DFT results

Al5 Co1 Fe4 in P4/mmm, tetragonal by DFT-r2SCAN => volume per atom 12.3 Å^3/atom
Al2 Cu1 V1 in P4/mmm, tetragonal by r2SCAN+rVV10 => volume per atom 13.4 Å^3/atom
Co1 Mg3 O36 V16 in I4, tetragonal by r2SCAN+U => volume per atom 11.5 Å^3/atom
As7 C8 Mn1 Ti16 in P-6m2, hexagonal by DFT-PBEsol => volume per atom 12.9 Å^3/atom
Au2 Sr1 in Imma, orthorhombic by DFT (LDA) => volume per atom 22.9 Å^3/atom [lab value: volume 24.15 Å³/atom (diffraction)]
Ag1 F6 Lu1 Rb2 in I4/m, tetragonal by DFT-r2SCAN => volume per atom 18.1 Å^3/atom
Mg16 N24 Nb1 Ta7 in Pm, monoclinic by r2SCANh => volume per atom 13.1 Å^3/atom
Ga1 Os2 Th2 in C2/c, monoclinic by r2SCAN+rVV10 => volume per atom 21.6 Å^3/atom
NiCu5 in P-3m1 by DFT-r2SCAN => volume per atom 11.2 Å^3/atom
K3 N5 W2 in I41, tetragonal by DFT-r2SCAN => volume per atom 19.6 Å^3/atom
Ag2SiTe2S in Cmc21 by DFT-r2SCAN => volume per atom 27.0 Å^3/atom
CsCl-type IrGa, no spin by DFT-r2SCAN => volume per atom 13.9 Å^3/atom [lab value: IrGa (Pm-3m): volume 13.55 Å³/atom (diffraction)]
Th2Zr3Si4 in P21/c by DFT-r2SCAN => volume per atom 21.1 Å^3/atom
Ca1 O8 V3 in C2/m, monoclinic by DFT-r2SCAN => volume per atom 13.3 Å^3/atom
As1 Hg1 Sb1 Sn1 in Cc, monoclinic by r2SCAN+rVV10 => volume per atom 31.1 Å^3/atom
As1 Ho1 Mo1 Na2 O8 in Ibca, orthorhombic by DFT-r2SCAN => volume per atom 14.9 Å^3/atom